Bi<sub>2</sub>Te<sub>3</sub> (R-3m); PBE+D3(BJ); bulk modulus K: 37 GPa; vs measured: bulk modulus = 37.4 GPa (at room temperature)
La<sub>2</sub>YScO<sub>6</sub> (Amm2), at 15 GPa; DFT (PBEsol); unit-cell edge length a: 3.724 Å; lattice parameter b: 8.938 Å; c: 8.090 Å; density: 6.262 g/cm3; mean nearest-neighbor separation: 2.147 Å; shortest La–neighbor distance in the first coordination shell: 2.283 Å
quartz-type GaPO<sub>4</sub>; rSCAN (remark: doubtful: it includes the strain energy of another functional's geometry); formation energy: -2.22 eV/atom; vs measured: formation enthalpy = -1413 kJ/mol (trigonal)
YGaAl2N4 (Pmm2); PET-MAD-S 1.6+D3(BJ) (machine-learned potential); formation energy: -1.15 eV/atom
IrCuF<sub>8</sub> (Imm2), -2.25% uniaxial deformation along [100]; PET-OMat-S+D3(BJ) (machine-learned potential); E<sub>strained</sub> − E<sub>unstrained</sub>: 2.235 meV per atom; σ (uniaxial, tension positive): -2.331 GPa
HfZrRe2Si2 (P-62m); r2SCAN meta-GGA; N(E) within ~0.4 eV of E<sub>F</sub>: 0.237 states/eV per atom
NbPtSe2Te2 (P2/m); PET-OMat-S (machine-learned potential) (remark: doubtful: it includes the strain energy of another functional's geometry); formation energy: -0.38 eV/atom
TaV<sub>2</sub> Laves phase (Fd-3m), (001) in-plane biaxial strain of -4.5%; revTPSS; N(E) within ~0.2 eV of E<sub>F</sub>: 1.023 states/eV per atom